When a (110)-oriented fluorite-type radium fluoride surface (11.2 Å film) is calculated with HSEsol, the calculated minimum vertical band gap is 6.871 eV. We ran HSE06 hybrid DFT on rhombohedral InHgPSe (No. 160) and found that its calculated minimum vertical band gap is 0.593 eV and its reciprocal of the direction-averaged inverse hole effective mass is 0.151 m_e. We ran HSE06+D3 on a 2D slab of monoclinic ZrHf2S4Se2 (No. 5) (3 layers) and found that its calculated minimum vertical band gap is 2.149 eV. When trigonal CdAgNaSe2 (No. 156) is calculated with HSE06 hybrid DFT, the calculated minimum vertical band gap is 0.807 eV. We ran HSE06 hybrid DFT on hexagonal SrLiP (No. 187) and found that its calculated minimum vertical band gap is 1.770 eV. We ran HSE06 hybrid DFT on a (001)-oriented monoclinic BaTeSe2 surface (No. 15) (3.6 Å film) and found that its calculated minimum vertical band gap is 1.983 eV. We ran r²SCAN+D3(BJ)-ATM on tetragonal rubidium aluminate (No. 122) and found that its calculated minimum vertical band gap is 4.817 eV. We ran DFT-LDA on a 2D slab of monoclinic ZrBrCl (No. 11) (2 layers) and found that its calculated minimum vertical band gap is 0.408 eV. We ran HISS+SOC on a (110)-oriented cubic ScRbCs2F6 surface (No. 225) (9.9 Å film) and found that its calculated minimum vertical band gap is 8.077 eV. We ran HSE06 hybrid DFT on a (100)-oriented tetragonal VAg2KO4 surface (No. 121) (8.7 Å film) and found that its calculated minimum vertical band gap is 2.630 eV. We ran HSE03 on Ga2Al3N5 (I4/mmm) and found that its calculated minimum vertical band gap is 4.106 eV. In experiments on Al0.6Ga0.4N (alloy, wurtzite, P63mc), the band gap is 4.72 eV (film, 295 K, optical transmission). When monoclinic CuAgGeSe3 (No. 9) is calculated with HSE06 hybrid DFT, the calculated minimum vertical band gap is 0.499 eV. When a (11-20)-oriented trigonal AgYSe2 surface (No. 164) (16.1 Å film) is calculated with HSE06 hybrid DFT, the calculated minimum vertical band gap is 2.375 eV. When a (11-20)-oriented trigonal Bi3In4Au3 surface (No. 156) (4.4 Å film) is calculated with HSE12 (remark: doubtful), the calculated minimum vertical band gap is 0.479 eV. We ran HSE06 hybrid DFT on the (11-20) surface of MgHgZn2Te4 (P3m1) (8.8 Å film) and found that its calculated minimum vertical band gap is 2.386 eV. We ran DFT (PBEsol) on a (10-10)-oriented trigonal CoAgRb2Cl6 surface (No. 164) (17.8 Å film) and found that its calculated minimum vertical band gap is 0.832 eV. We ran sX-LDA on a (10-10)-oriented hexagonal NaRb2P surface (No. 194) (13.7 Å film) (remark: doubtful: the gap is so narrow that the bands may be crossed or inverted) and found that its calculated minimum vertical band gap is 0.137 eV. We ran GW (G0W0 from r²SCAN) on the (11-20) surface of GaAlPAs (P3m1) (5.9 Å film) and found that its calculated minimum vertical band gap is 2.653 eV. We ran HISS on a (11-20)-oriented trigonal RhCsSe2 surface (No. 164) (9.7 Å film) and found that its calculated minimum vertical band gap is 1.441 eV. When monoclinic CdMg2O3 (No. 9) is calculated with HSE06 hybrid DFT, the calculated minimum vertical band gap is 3.247 eV. When a (010)-oriented orthorhombic LaPTe surface (No. 62) (8.0 Å film) is calculated with HSE06 hybrid DFT, the calculated minimum vertical band gap is 0.522 eV. When the (010) surface of La2WN4 (Fddd) (8.0 Å film) is calculated with DFT (PBEsol), the calculated minimum vertical band gap is 0.958 eV. We ran HSE06 hybrid DFT on monoclinic dithallium tritelluride (No. 15) and found that its calculated minimum vertical band gap is 1.185 eV. Experimentally, Tl2Te3 (C2/c) has a band gap of 0.7 eV. We ran HSEsol on orthorhombic AuScBaTe3 (No. 63) and found that its calculated minimum vertical band gap is 0.993 eV.